Computed values

CsCl-type RuAl
functional: LDA
frequency of the highest optical mode at Γ in the computed cell: 349.1 cm⁻¹
Hill-averaged Poisson ratio: 0.281
speed of sound (longitudinal, polycrystalline): 6.900 km s⁻¹
v_t (polycrystal): 3.809 km s⁻¹
Debye temperature derived from elastic moduli: 538.2 K
lab value: Poisson's ratio = 0.28 (polycrystal, experimental column of Table 8)

PtPdFe₂ (I-4m2, #119)
functional: SevenNet-l3i5 (machine-learned potential)
frequency of the highest optical mode at Γ in the computed cell: 218.8 cm⁻¹
formation energy referenced to the I41/amd phases of FePt and FePd: 26.57 meV/atom

ordered Si₀.₅Ge₀.₅S₁.₅Se₀.₅ (P1, #1)
functional: PET-MAD-S 1.6+D3(BJ) (machine-learned potential)
frequency of the highest optical mode at Γ in the computed cell: 549.9 cm⁻¹
formation energy referenced to the Cm phases of Si₂S₃Se and Ge₂S₃Se: 5.826 meV/atom

TaPd (P4/mmm)
functional: SevenNet-0 (machine-learned potential)
frequency of the highest optical mode at Γ in the computed cell: 160.3 cm⁻¹

ordered In₀.₂₅Ga₀.₇₅Sb₀.₇₅As₀.₂₅ (Pm, #6)
functional: SG4
frequency of the highest optical mode at Γ in the computed cell: 246.8 cm⁻¹
formation energy referenced to the Pm phases of InGa₃Sb₄ and InGa₃As₄: -3.251 meV/atom

Ga₂S₂Se (I4₁md, #109)
functional: PBEsol
frequency of the highest optical mode at Γ in the computed cell: 383.9 cm⁻¹

In₅ZnRh₄La₂ (Cmmm, #65)
functional: r2SCAN
frequency of the highest optical mode at Γ in the computed cell: 243.1 cm⁻¹

PbKCsF₆ (P3m1, #156)
functional: HSE06
frequency of the highest optical mode at Γ in the computed cell: 521.4 cm⁻¹

Al₄AuPt (P4/mmm, #123)
functional: PBEsol
remark: doubtful: the k-mesh, or the interpolation on it, may be too coarse
frequency of the highest optical mode at Γ in the computed cell: 335.3 cm⁻¹

SnMo2S5Se (Cm)
functional: r²SCAN+rVV10
frequency of the highest optical mode at Γ in the computed cell: 453.2 cm⁻¹

PbHfO3 (C2/m)
functional: HSE06
frequency of the highest optical mode at Γ in the computed cell: 634.8 cm⁻¹

AuRbSe (Cmcm, #63)
functional: r²SCAN+D3(BJ)
frequency of the highest optical mode at Γ in the computed cell: 234.2 cm⁻¹

Ir₃Mn (P4/mmm, #123), +2.25% biaxial strain in the (110) plane, other dimensions held
functional: PET-OMat-S (machine-learned potential)
remark: not the ground state
frequency of the highest optical mode at Γ in the computed cell: 224.5 cm⁻¹
ΔE vs. the undeformed cell: 25.84 meV/atom
mean in-plane normal stress in the tension-positive convention: 12.44 GPa

ordered ScAgAl₀.₇₅Ga₀.₂₅ (Imm2, #44)
functional: MACE-MPA-0 (machine-learned potential)
frequency of the highest optical mode at Γ in the computed cell: 295.1 cm⁻¹

Ga₄AgCuAs₂S₄ (C222, #21)
functional: HSE06
frequency of the highest optical mode at Γ in the computed cell: 346.6 cm⁻¹
formation energy referenced to the I-4m2 phases of CuGa₂AsS₂ and AgGa₂AsS₂: 7.278 meV/atom

Al₂TeS₂ (Cc, #9)
functional: LDA
frequency of the highest optical mode at Γ in the computed cell: 413.6 cm⁻¹
formation energy referenced to the Cc phases of Al₂Te₃ and Al₂S₃: 38.22 meV/atom

RbPS₂ (Cc, #9)
functional: Hartree-Fock
frequency of the highest optical mode at Γ in the computed cell: 599.7 cm⁻¹

NbMoW2 (P4/mmm)
functional: PET-MAD-S 1.6 (machine-learned potential)
frequency of the highest optical mode at Γ in the computed cell: 232.5 cm⁻¹
formation energy referenced to the P4/mmm phases of NbW₃ and NbMo₃: 34.24 meV/atom

PdK₂H₂ (I4/mmm, #139)
functional: r2SCAN
frequency of the highest optical mode at Γ in the computed cell: 1673 cm⁻¹

ZnBeI₃Br (P1, #1)
functional: r²SCAN+D3(BJ)
frequency of the highest optical mode at Γ in the computed cell: 461.9 cm⁻¹
formation energy referenced to the I222 phases of BeZnI₄ and BeZnBr₄: 3.994 meV/atom

Sr₉P₅N (Cm, #8)
functional: r2SCAN
frequency of the highest optical mode at Γ in the computed cell: 329.2 cm⁻¹

ordered TiRh₂Si₀.₅Ge₀.₅ (Cmmm, #65)
functional: SevenNet-0 (machine-learned potential)
frequency of the highest optical mode at Γ in the computed cell: 259.3 cm⁻¹

ordered Zn₀.₂₅Cd₀.₇₅Se₀.₂₅S₀.₅Te₀.₂₅ (Cm, #8)
functional: PBEsol
frequency of the highest optical mode at Γ in the computed cell: 271.7 cm⁻¹
formation energy referenced to the Cm phases of Zn₄SeS₂Te and Cd₄SeS₂Te: 24.98 meV/atom

ordered LaP₀.₅Sb₀.₅ (R-3m, #166)
functional: PET-MAD-S 1.6 (machine-learned potential)
frequency of the highest optical mode at Γ in the computed cell: 212.2 cm⁻¹